Calculated properties

Q: What does GGA-PBEsol give for LaYGa2O6 (space group R32)?
A: The volume is 11.3 Å³/atom.

Task: estimate the GW (G0W0@PBEsol) result for ordered Al0.5Ga0.5N (space group P3m1).
Answer: computed smallest direct gap 4.051 eV

Q: What does rev-vdW-DF2 give for 1T-TiSSe (space group P3m1)?
A: The elastic constant C13 is 12.42 GPa, the elastic constant C33 is 44.51 GPa and the elastic constant C44 is 15.35 GPa.

Q: What does LDA give for Zn3InGaO6 (space group R3m)?
A: The volume is 11.5 Å³/atom.

Task: estimate the PW91 result for ordered CuIn0.5Ga0.5O2 (space group P-3m1) (at p = 9 GPa).
Answer: mean electron mass 0.48 m_e

Task: estimate the GGA-PBEsol result for ordered Ga0.75Al0.25N (space group P-43m) (-1% strain applied along the [111] axis).
Answer: energy relative to the unstrained cell 1.344 meV/atom and uniaxial stress, positive in tension -3.746 GPa

Q: What does PET-OMat-S (machine-learned potential) give for Li2PbHfSe4 (space group Pmm2)?
A: The volume is 24.4 Å³/atom.

Task: estimate the PET-OMAD-S (machine-learned potential) result for SnSb (space group P-6m2).
Answer: energy of formation 0.10 eV/atom

Q: What does GGA-PBE give for IrVO3 (space group R3c) (remark: not the ground state)?
A: The energy of formation is -1.29 eV/atom.

Q: What does r2SCAN+D3(BJ) give for BaMgS2 (space group R-3m) (on the lattice of SrMgS2)?
A: The computed band gap is 1.98 eV.

Task: estimate the PET-OMat-S (machine-learned potential) result for MnFeCo6 (space group P4/mmm).
Answer: shear modulus (Hill average) 76.73 GPa, Young's modulus (Hill average) 182.8 GPa, elastic constant C11 232.2 GPa, elastic constant C12 -7.16 GPa, elastic constant C13 72.55 GPa and elastic constant C33 146.2 GPa

Q: What does LAK give for hexagonal-diamond Ge (+1.2% (0001) biaxial strain)?
A: The lowest optical phonon at the zone centre (negative if imaginary) is 63.85 cm⁻¹.

Q: What does GGA-PBE give for Na2SrGeI6 (space group P4/mmm) (at 1.5 GPa)?
A: The lattice constant a is 6.021 Å, the lattice constant c is 12.10 Å, the density is 3.663 g/cm³, the mean distance to the nearest neighbour is 3.132 Å and the mean distance from the Na site to its 12 nearest neighbours is 4.288 Å.

Q: What does PET-OMAD-S (machine-learned potential) give for ordered Ti0.5Zr0.5Si2 (space group F222)?
A: The volume is 15.1 Å³/atom.

Task: estimate the GGA-PBE result for Sn5Si7 (space group P3m1) (-1.6% biaxial strain in the (10-10) plane).
Answer: energy relative to the unstrained cell 4.094 meV/atom and mean in-plane stress, positive in tension -1.851 GPa

Q: What does GGA-PBE give for LaAlO3 (space group Imma) (+2.4% (001) biaxial strain)?
A: The energy relative to the unstrained cell is 14.56 meV/atom and the mean in-plane stress, positive in tension is 8.381 GPa.

Q: What does WC give for TaWCN (space group Pmm2) (+3% strain applied along the [001] axis)?
A: The density of states within about 0.2 eV of the Fermi level is 0.099 states/eV per atom.

Q: What does GGA-PBE give for MnGe4Se2Te3 (space group I4mm)?
A: The largest spin moment on one atom is 4.235 μB.

Task: estimate the GGA-PBEsol result for WGeSi (space group I4mm) (-1% (001) biaxial strain).
Answer: density of states within about 0.2 eV of the Fermi level 0.169 states/eV per atom, mean Fermi velocity 5.074 10⁵ m/s, energy relative to the unstrained cell 4.807 meV/atom and mean in-plane stress, positive in tension -5.017 GPa

Q: What does GGA-PBEsol give for B2 TaRu (remark: doubtful: the cell is unstable against strain in DFT)?
A: The elastic constant C11 is 140.2 GPa, the elastic constant C12 is 337.4 GPa and the elastic constant C44 is 90.60 GPa.

Q: What does PET-OMat-S (machine-learned potential) give for ordered Sn0.75Si0.25S2 (space group P-3m1) (remark: doubtful: it includes the strain energy of another functional's geometry)?
A: The energy of formation is -0.35 eV/atom.

Task: estimate the SevenNet-0+D3(BJ) (machine-learned potential) result for half-Heusler TiNiSn (space group F-43m).
Answer: longitudinal speed of sound in a polycrystal 4.731 km/s, transverse speed of sound in a polycrystal 1.979 km/s and elastic Debye temperature 259.8 K
In experiments on it, the Debye temperature is 417 K (calorimetric, low-temperature specific heat).

Q: What does GGA-PBE give for Li2CoGeO4 (space group P2/m) (+1% strain applied along the [010] axis)?
A: The computed band gap is 0.15 eV.

Task: estimate the HSE06@PBE result for Cd2SnZnO4 (space group Amm2) (at p = 6 GPa).
Answer: computed band gap 0.82 eV

Task: estimate the rev-vdW-DF2 result for α-SnSe (space group Pnma) (-1.6% (100) biaxial strain).
Answer: longest distance from Sn to its first shell of neighbours 2.818 Å and strain normal to the (100) plane 0.705 %

Task: estimate the HSE06@PBE result for AsNbO4 (space group Pna2_1) (uniaxial strain ∥ [001]: +2.4%, transverse dimensions constant).
Answer: computed smallest direct gap 4.524 eV

Task: estimate the GGA-PBE result for TiNb2MoC2 (space group Cm) (remark: doubtful: it includes the strain energy of another functional's geometry).
Answer: energy of formation -0.51 eV/atom

Q: What does GGA-PBE give for FePtAs (space group P-62m) (-3.6% biaxial strain in the (0001) plane, other dimensions held) (remark: doubtful)?
A: The energy relative to the unstrained cell is 45.58 meV/atom.

Task: estimate the PBE+D3(BJ) result for ordered W0.5Mo0.5O2 (space group P-6m2) (-2% (0001) biaxial strain).
Answer: hole mass (harmonic mean over directions) 0.531 m_e and mean in-plane stress, positive in tension -14.60 GPa

Task: estimate the GGA-PBEsol result for Na6ZnSn2 (space group C2/m).
Answer: lattice constant a 9.988 Å, lattice constant b 5.431 Å, lattice constant c 9.239 Å, density 2.951 g/cm³, mean distance to the nearest neighbour 2.965 Å and β of the conventional cell 98.22 °
Experiment gives it a = 10.077, b = 5.473, c = 9.316 Å (single crystal, 293 K, single-crystal X-ray diffraction, on the paper's own axes).

Task: estimate the GGA-PBE result for Ni2SSe (space group P-4m2).
Answer: density of states within about 0.4 eV of the Fermi level 1.046 states/eV per atom

Q: What does GGA-PBEsol give for MgCd2Te3 (space group P3m1) (+1% biaxial strain in the (0001) plane)?
A: The lowest optical phonon at the zone centre (negative if imaginary) is 24.35 cm⁻¹.